Calculated properties

At the r2SCANh+D4 level, Cu2InGaO4 (space group C2/m) (+2% [001] uniaxial strain, lateral dimensions fixed) shows a calculated smallest direct gap of 1.784 eV.
According to DFT (LDA), GaBP2 (space group P3m1) has a calculated band gap of 0.16 eV.
Experiment gives unstrained Ti2CN (alloy, Fm-3m) a Young's modulus of 430 GPa (sound velocity). According to SevenNet-0 (machine-learned potential), Ti2CN (space group P4/mmm) (lattice parameters set to Zr2CN values) has a shear modulus (Hill average) of 64.35 GPa, a Young's modulus (Hill average) of 154.6 GPa, an elastic constant C11 of 185.9 GPa, an elastic constant C12 of 10.16 GPa, an elastic constant C13 of 59.18 GPa and an elastic constant C33 of 146.9 GPa.
According to DFT (r2SCAN), Rb2AgSbCl6 (space group Fm-3m) has a volume of 29.9 Å³/atom.
At the DFT (r2SCAN) level, NiCrO4 (space group Cmcm) (+0.5% uniaxial strain parallel to [100]) shows a largest spin moment on one atom of 1.585 μB, an energy relative to the unstrained cell of 0.152 meV/atom and a uniaxial stress, positive in tension of 0.948 GPa.
According to SevenNet-l3i5 (machine-learned potential), Ti2Nb3ZrN6 (space group P3m1) (remark: without LO-TO splitting) has a top optical phonon of 587 cm-1.
According to DFT-PBEsol, HfGePbO6 (space group P2) has a volume of 21.9 Å³/atom.
In the lab, InSe (P-6m2) shows a band gap of 1.31 eV (4 K, near-band-edge photoluminescence peak). At the HSE06@PBE level, ε-InSe (space group P-6m2) shows a calculated band gap of 0.89 eV.
Experiment gives LiAuS (Fddd) a volume of 18.69 Å³/atom (153 K, diffraction). According to PBE+D3(BJ), LiAuS (space group P63/mmc) (remark: doubtful: it relaxed to a cell whose proportions differ from the given one's by over 8%) has a volume of 17.0 Å³/atom.
According to PET-MAD-S 1.6+D3(BJ) (machine-learned potential), MoSSe (space group P6_3mc) ((0001) in-plane biaxial strain of +0.75%) has an energy relative to the unstrained cell of 1.479 meV/atom and a mean in-plane stress, positive in tension of 1.622 GPa.
At the PBE+D3(BJ) level, InTe (space group C2/m) (remark: without LO-TO splitting) shows a top optical phonon of 183 cm-1.
According to DFT (LDA), AgCrO2 (space group C2/m) ((010) in-plane biaxial strain of +1.5%, no out-of-plane cell relaxation) has a net moment of 0.00 μB/atom.
According to DFT-PBE, Ga3P2As (space group Imm2) (-2.4% uniaxial strain along [001]) has a hole mass (harmonic mean over directions) of 0.151 m_e, an energy relative to the unstrained cell of 3.476 meV/atom and a uniaxial stress, positive in tension of -2.023 GPa.
At the HSE06@PBE level, thortveitite-type In2Si2O7 (P = 6 GPa) shows a calculated smallest direct gap of 4.972 eV.
According to rSCAN, fluorite-type MgF2 (-1% uniaxial strain parallel to [110]) has an energy relative to the unstrained cell of 0.178 meV/atom and a uniaxial stress, positive in tension of -0.517 GPa.
At the PBE0@PBE level, HgZn7Te8 (space group Pm) (+3% biaxial strain in the (010) plane) shows a calculated band gap of 1.94 eV.